LDA run on As5SbSe2Te7 in P3m1, S substituting for Se (3-fold site), 1 in 6 finished: theoretical HOMO-LUMO gap = 0.015 eV
r2SCAN+D3(BJ)-ATM+SOC run on 6R-TaS2 in R3m, sheet, 2 layers (remark: doubtful) finished: WF = 5.13 eV [observed: TaS2 (P63/mmc): work function = 5.6 eV]
HSE06@PBE run on (11-20)-oriented ordered Cd0.25Hg0.25Zn0.5S surface in P3m1, 5.9 Å thick finished: valence band maximum below the vacuum level = 6.70 eV
revPBE+D3(BJ) run on ordered Cd0.5Mg0.25Zn0.25Te in I-4 finished: electron effective mass m* = 0.11 m0
PBE+D3(BJ) run on ordered Hf0.5Ti0.5Cl4 in P2, neutral missing Cl atom (V(Cl)) (site 4 of 4), 30-atom host supercell finished: M_tot per cell = 1 μ_B, largest on-site spin moment = 0.524 μ_B
PBE run on (11-20)-oriented ordered In0.5Ga0.25Al0.25N surface in R3m, 5.0 Å thick finished: conduction band minimum below the vacuum level = 4.44 eV
r2SCAN run on (010)-oriented HfZr2CN2 surface in Immm, 9.2 Å thick finished: electronic density of states near the Fermi level (within about 0.2 eV) = 0.229 states/eV per atom
AM05 run on TiNbN2 in I41/amd, S substituting for N, 12.5% S finished: electronic density of states near the Fermi level (within about 0.4 eV) = 0.439 states/eV per atom
LDA run on TaAsCl in R3m, free-standing 2D crystal, layer count 1 finished: electronic density of states near the Fermi level (within about 0.2 eV) = 0.486 states/eV per atom
PET-OMat-S+D3(BJ) (machine-learned potential) run on ordered WS1.25Se0.75 in P3m1, S-site N (N(S)) (site 4 of 5), 1 out of 15 finished: energy of substitution = 1.89 eV
LDA run on (110)-oriented ordered K0.5Na0.5H surface in P4/mmm, 15.4 Å thick finished: valence band maximum below the vacuum level = 3.81 eV
LDA run on GaAlAsBi in R3m finished: ΔE_f = -0.07 eV atom⁻¹
rSCAN run on In in Fm-3m finished: mean atomic volume = 26.5 Å³/atom [observed: In (I4/mmm): volume = 26.14 Å³/atom (diffraction)]
rSCAN run on ordered TiGa0.25Al0.75 in Cmmm, neutral missing Al atom (V(Al)) (next to 3 Al, 1 Ga and 8 Ti), 32-atom cell, μ_i = μ_i(pure element) (remark: doubtful: it includes the strain energy of another functional's geometry) finished: ΔE_f = 2.78 eV
HSE06 run on (11-20)-oriented ordered Cd0.5Zn0.5Se0.5Te0.5 surface in R3m, 8.6 Å thick finished: valence band maximum below the vacuum level = 5.99 eV
PBEsol run on CaSc2Te2Se2 in P2/m finished: highest Γ-point phonon frequency of the simulation cell = 277.5 cm^-1, directionally averaged hole effective mass (harmonic mean) = 0.233 m0